V2W (P-3m1)
functional: DFT-LDA
density of states within about 0.4 eV of the Fermi energy: 1.187 states/eV per atom

C54 titanium disilicide (Fddd), +2.4% axial strain in the [100] direction
functional: TM
atomic volume: 14.0 Å3/atom
lab value: unstrained TiSi2 (Fddd): volume = 14.14 Å³/atom (diffraction)

CsAuHgTe2 (Cmme)
functional: vdW-DF-cx
conduction-band effective mass: 0.37 m_0

Co2In2Ge (P-3m1)
functional: r2SCAN meta-GGA
E_f: 0.04 eV atom⁻¹